Computed values

At the r²SCAN level, hcp titanium shows a shear modulus of 54 GPa and a Young's modulus of 140 GPa. In the lab, it shows a shear modulus of 43.4 GPa (single crystal, Hill average of measured single-crystal constants) and a Young's modulus of 110 GPa (annealed).
At the r²SCAN+rVV10 level, orthorhombic RbBa2AsO in Pnma shows a shear modulus of 14 GPa and a Young's modulus of 38 GPa.
At the r²SCAN+rVV10 level, tetragonal Y4TaN5 in I4 shows a shear modulus of 133 GPa and a Young's modulus of 317 GPa.
At the r²SCAN level, orthorhombic ZrMoN2 in Pnma shows a shear modulus of 161 GPa and a Young's modulus of 407 GPa.